Computed values

According to r2SCAN, Hf3V3Ga2B (P-62m) has a calculated band-gap energy of 0.00 eV.
At the r2SCAN+U level, Sr2FeCrO6 (P1, no. 1) shows a calculated band-gap energy of 0.52 eV.
At the r2SCAN+rVV10 level, KNi2AlO6 (P-31m, no. 162) shows a calculated band-gap energy of 1.98 eV.
According to PBE, WMo2Re5 (Cmmm) has a calculated band-gap energy of 0.00 eV.
According to HSE06, Li4Mo3O11 (C2, no. 5) has a calculated band-gap energy of 5.47 eV.
According to HSE06, vacancy-ordered double perovskite cesium hexaiodoplatinate has a calculated band-gap energy of 1.15 eV. In the lab, it shows an optical gap of 1.3 eV (powder, UV-vis-NIR with integrating sphere).
According to HSE06, ordered Sr0.5Ca0.5Br2 (P2/c, no. 13) has a calculated band-gap energy of 5.84 eV.
At the r2SCAN level, Lu2Pt (Pnma, no. 62) shows a calculated band-gap energy of 0.00 eV.
At the HSE06 level, PbCeCl6 (P-31c) shows a calculated band-gap energy of 2.16 eV.
At the r2SCAN level, Rb2Ag2GeS4 (C2/c, no. 15) shows a calculated band-gap energy of 2.39 eV.
At the PBE level, sodium perchlorate (Cmcm, no. 63) shows a calculated band-gap energy of 5.35 eV.
According to r2SCAN, Sc2MnIr5B2 (P4/mbm, no. 127) has a calculated band-gap energy of 0.00 eV.
At the HSE06 level, SnBrF (P4/nmm, no. 129) shows a calculated band-gap energy of 2.66 eV.
At the r2SCAN+rVV10 level, Na3In2Bi3 (Cmcm, no. 63) shows a calculated band-gap energy of 0.00 eV.
At the HSE06 level, Yb2SnF6 (R-3m, no. 166) shows a calculated band-gap energy of 0.00 eV.
According to HSE06, chalcopyrite LiGaTe2 (I-42d) has a calculated band-gap energy of 2.53 eV. In the lab, it shows a band gap of 2.41 eV (chalcopyrite, single crystal, 298 K).
At the r2SCAN+rVV10 level, LaHBr2 (P63/mmc, no. 194) shows a calculated band-gap energy of 4.19 eV.
According to r2SCAN, Sc2Pd2In (Cmmm, no. 65) has a calculated band-gap energy of 0.00 eV.
According to DD-r2SCANH with spin-orbit coupling, rhombohedral perovskite lanthanum aluminum oxide has a calculated band-gap energy of 6.24 eV. In the lab, it shows a band gap of 5.6 eV (single crystal, optical measurement).
At the HSE06 level, Sr2Lu6O11 (P1) shows a calculated band-gap energy of 5.29 eV.
At the HSE06 level, K3CuO2 (Ibam, no. 72) shows a calculated band-gap energy of 3.18 eV.
According to GW (G0W0@r2SCAN), NaBeH3 (P212121, no. 19) (start: r²SCAN) has a calculated band-gap energy of 8.20 eV.
At the HSE06 level, TaPtIn (F-43m) shows a calculated band-gap energy of 1.48 eV.
According to r2SCAN, beryllium chromite (Pnma, no. 62) has a calculated band-gap energy of 2.59 eV.